Calculated properties

monoclinic FeCoB2 in No. 11, +4.5% uniaxial strain along [001] | r2SCAN meta-GGA | net magnetization: 0.33 Bohr magnetons per atom
orthorhombic ZnSnPAs in No. 25 | PET-OMat-S (machine-learned potential) | formation energy: -0.19 eV/atom
rhombohedral ScAlO3 (scandium orthoaluminate) in No. 161 | MACE-MPA-0 (machine-learned potential) | isotropic shear modulus μ (Hill approximation): 102.8 GPa | modulus of elasticity (Hill average): 259.0 GPa | C11: 367.7 GPa | C12: 159.9 GPa | C13: 91.52 GPa | C33: 249.1 GPa; vs measured: ScAlO3 (perovskite, Pnma): shear modulus = 140 GPa (isotropic aggregate value)
GaIn7N8 in Pmm2 | SevenNet-0 (machine-learned potential) | min. optical phonon freq. at Γ (imag. as negative): 75.93 cm-1
tetragonal CoRuSi4 in No. 123 | SevenNet-0 (machine-learned potential) | C11: 136.9 GPa | C12: 166.0 GPa | C13: 162.6 GPa | C33: 256.8 GPa | C44: 37.08 GPa
tetragonal YSc2AlN4 in No. 119, -1.5% biaxial strain in the (001) plane | DFT (PBEsol) | strain energy per atom: 7.150 meV/atom | avg. in-plane stress (+ = tension): -6.702 GPa
orthorhombic CoAl (cobalt monoaluminide) in No. 25, started as Pm | DFT (PBEsol) | net magnetization: 0.40 Bohr magnetons per atom
cubic PbTiO3 (lead(II) titanate) in No. 221, on the lattice of PbZrO3 | DFT (PBEsol) | Poisson's ratio (Hill): 0.232 | longitudinal wave velocity of the polycrystalline aggregate: 4.770 km s⁻¹ | polycrystalline shear wave velocity: 2.818 km s⁻¹ | Debye temperature from elastic wave velocities: 383.2 K; vs measured: unstrained PbTiO3 (tetragonal perovskite, P4mm): Poisson's ratio = 0.2; unstrained PbTiO3 (P4mm): Debye temperature = 337 K (polycrystal, calorimetric, specific heat)
wurtzite CdSe in P63mc | DFT (PBE) | C13: 31.15 GPa | C33: 74.64 GPa | C44: 12.65 GPa | Poisson's ratio (Hill): 0.353 | longitudinal wave velocity of the polycrystalline aggregate: 3.500 km s⁻¹ | polycrystalline shear wave velocity: 1.667 km s⁻¹; vs measured: C13 = 38.9 GPa, C33 = 81.7 GPa (hexagonal, 298 K, ultrasound), C44 = 13.4 GPa (hexagonal, single crystal, 298 K), Poisson's ratio = 0.37, longitudinal speed of sound = 3.86 km/s (300 K), transverse speed of sound = 1.54 km/s (single crystal, 300 K, piezoelectrically active shear mode)
orthorhombic CdCoO2 in No. 47 | SCAN | net magnetization: 0.00 Bohr magnetons per atom
tetragonal Sr2MgWO6 (strontium magnesium tungstate) in No. 87 | r2SCAN meta-GGA | atomic volume: 12.4 Å³/atom
rhombohedral ordered AlAs0.5Sb0.5 in No. 160, +1% biaxial strain in the (11-20) plane | DFT (PBE) | min. optical phonon freq. at Γ (imag. as negative): 60.93 cm-1
orthorhombic BaInO2I in No. 63 | r²SCAN+D3(BJ) | me*: 0.40 m_e
chalcopyrite lithium selenoindate in No. 122 | PBE+D3(BJ) | calculated electronic band gap: 1.63 eV; vs measured: LiInSe2 (Pna21): band gap = 2.86 eV
RbScHf2O6 in Amm2 | GLLB-SC | me*: 1.76 m_e
orthorhombic ordered W0.5Mo0.5 in No. 65, +1.6% uniaxial strain along [001] | LDA (VWN) | D(E) averaged from about 0.2 eV below to about 0.2 eV above EF: 0.569 states/eV per atom | average band velocity magnitude at EF: 7.610 10⁵ m/s
rhombohedral ScTiO3 in No. 167 | DFT (PBE) | D(E) averaged from about 0.2 eV below to about 0.2 eV above EF: 0.439 states/eV per atom | spin polarisation in the vicinity of the Fermi level: 87.84 % | maximum local spin moment: 0.748 μB
monoclinic ordered In0.25Ga0.75N in No. 8, -1.5% biaxial strain in the (100) plane | DFT (PBE) | strain energy per atom: 6.151 meV/atom | avg. in-plane stress (+ = tension): -5.227 GPa
rhombohedral InBAs2 in No. 160 | DFT (PBEsol) | D(E) averaged from about 0.2 eV below to about 0.2 eV above EF: 0.133 states/eV per atom
orthorhombic WGeSi in No. 38 | DFT (PBE) | atomic volume: 14.6 Å³/atom
cubic Nb4N in No. 221 | WC | D(E) averaged from about 0.2 eV below to about 0.2 eV above EF: 0.961 states/eV per atom
ordered MoS1.5Se0.5, sheet, +1.5% uniaxial strain along a shortest lattice vector, other dimensions held | r2SCAN meta-GGA (remark: doubtful) | CBM depth below vacuum: 4.21 eV
tetragonal Ni2In5 in No. 139, at 8 GPa | DFT (PBE) | atomic volume: 18.5 Å³/atom
rhombohedral Nb2CN in No. 166 | DFT-LDA | D(E) averaged from about 0.2 eV below to about 0.2 eV above EF: 0.435 states/eV per atom
tetragonal Hf2ZrO6 in No. 139 | DFT (PBEsol) | formation energy: -3.59 eV/atom
monoclinic ordered Sc0.5Al0.5BN2 in No. 6, -1% uniaxial strain along [001] | r²SCAN0 | calculated electronic band gap: 4.37 eV
ZrHf7Si8 in Pmmm | r2SCAN meta-GGA | formation energy: -0.46 eV/atom
cubic Ti3CoCGe2 in No. 227 | DFT (PBE) | atomic volume: 13.1 Å³/atom
rhombohedral Li2VNbS6 in No. 146 | DFT (PBE) | atomic volume: 18.8 Å³/atom
trigonal ordered Sc0.25Ga0.25Al0.5N in No. 156, -0.75% biaxial strain in the (0001) plane | GW (G0W0 from PBEsol) | calculated smallest valence-to-conduction band gap at the same k-point: 4.448 eV
In4Se3S in P3m1, +6.75% shear strain between [11-20] and [0001] | rev-vdW-DF2 | calculated electronic band gap: 0.28 eV
rhombohedral Hf5CN4 in No. 166, -2.4% biaxial strain in the (0001) plane, other dimensions held | DFT (PBE) | mean NN distance: 2.233 angstrom | shortest center-to-vertex distance in the Hf coordination polyhedron: 2.229 angstrom | maximum distance from Hf to its first-shell neighbors: 2.277 angstrom